Formula	Symmetry	System	experiment	Theory	Remark	Highest zone-center phonon frequency [cm-1]
WS2	-	two-dimensional crystal, biaxial in-plane strain ε = +0.75%	-	MACE-MPA-0 (machine-learned potential)	without LO-TO splitting	417
ordered Ta0.5Nb0.5Co3	P4/mmm	-	-	MACE-MPA-0 (machine-learned potential)	without LO-TO splitting	240
TaSi5Ge6	C2	-	-	GFN1-xTB (tight binding)	without LO-TO splitting	330
hexagonal diamond Sn	-	-	Sn (beta-Sn, body-centred tetragonal, I41/amd): highest zone-centre phonon 125.1 cm⁻¹ (300 K, Raman scattering)	DFT (LDA)	without LO-TO splitting	193
CrTi3HfN5	I4mm	-	-	PET-OMat-S (machine-learned potential)	without LO-TO splitting	585
ScIn2YN4	P3m1	-	-	DFT-r2SCAN	without LO-TO splitting	635
YIn2AlO6	R3	-	-	SevenNet-l3i5 (machine-learned potential)	without LO-TO splitting	626
W2MoSi6	C222	+2.4% biaxial strain in the (100) plane, other dimensions held	-	DFT-PBEsol	without LO-TO splitting	391
CsCl-type LaMg	-	(110) biaxial strain, ε = -0.5%	-	DFT-PBE	without LO-TO splitting	198
RuIr	P4/mmm	[001], [110] shear strain component = +2.25%	-	DFT-PBEsol	without LO-TO splitting	191
SnPtSe4	-	two-dimensional crystal, biaxial in-plane strain ε = +1%	-	DFT-PBEsol	without LO-TO splitting	234
SiC2	P-3m1	-	-	non-SCC DFTB (tight binding)	without LO-TO splitting	1164
SnGe3	P-3m1	+1.5% biaxial strain in the (0001) plane	-	PET-OMAD-S (machine-learned potential)	without LO-TO splitting	260
ordered Mg2Si0.5Ge0.5	R-3m	-	-	DFT (LDA)	doubtful; without LO-TO splitting	290
InGaPAs	P3m1	-	-	GFN1-xTB (tight binding)	without LO-TO splitting	320
SnPbSi6	R3m	keeping the SnGeSi6 lattice	-	DFT-PBEsol	without LO-TO splitting	488
jacutingaite-type Pd2HgSe3	-	-	-	PET-OMat-S (machine-learned potential)	without LO-TO splitting	234
CdSbSnCl	Pmmn	-	-	PET-OMAD-S (machine-learned potential)	without LO-TO splitting	145
B5NP4	R3m	-	-	MACE-MPA-0 (machine-learned potential)	without LO-TO splitting	810
Cd2AuAg	Fm-3m	-	-	DFT-PBEsol	without LO-TO splitting	133
CdPtH6	R-3	-	-	SevenNet-l3i5 (machine-learned potential)	without LO-TO splitting	1795
KMgSb	P4/nmm	-	-	DFT-PBEsol	without LO-TO splitting	266
Al4AsSb3	R3m	-	-	DFT-PBE	without LO-TO splitting	347
In2GaAlSb4	P3m1	+2.4% biaxial strain in the (0001) plane, other dimensions held	-	DFT-PBEsol	without LO-TO splitting	293
ordered CdSe0.25Te0.75	P3m1	(0001) biaxial strain, ε = +2%	-	MACE-MPA-0 (machine-learned potential)	without LO-TO splitting	168
Lu2RuFeSi2	P-4m2	-	-	PET-OMat-S (machine-learned potential)	without LO-TO splitting	387
BN	P-6m2	-3% uniaxial strain parallel to [11-20]	unstrained BN (hexagonal, P63/mmc): highest zone-centre phonon 1370 cm⁻¹ (Lorentz oscillator parameters from literature infrared data)	GFN1-xTB (tight binding)	without LO-TO splitting	1336
Hg4Sn2S4TeSe	Amm2	-	-	PET-OMAD-S (machine-learned potential)	without LO-TO splitting	233
Ni6AuCu2Sn3	Immm	-	-	MACE-MPA-0 (machine-learned potential)	without LO-TO splitting	222
BaTiTe2H2	Pmm2	(100)-plane biaxial strain: +2.25%, cell clamped out of plane	-	SevenNet-0 (machine-learned potential)	without LO-TO splitting	1746
HgIn	P-6m2	-	-	CHGNet 0.3.0 (machine-learned potential)	without LO-TO splitting	33
zinc-blende CdTe	F-43m	+1% biaxial strain in the (111) plane	unstrained CdTe (F-43m): highest zone-centre phonon 141 cm⁻¹ (Raman scattering)	DFT-PBE	without LO-TO splitting	129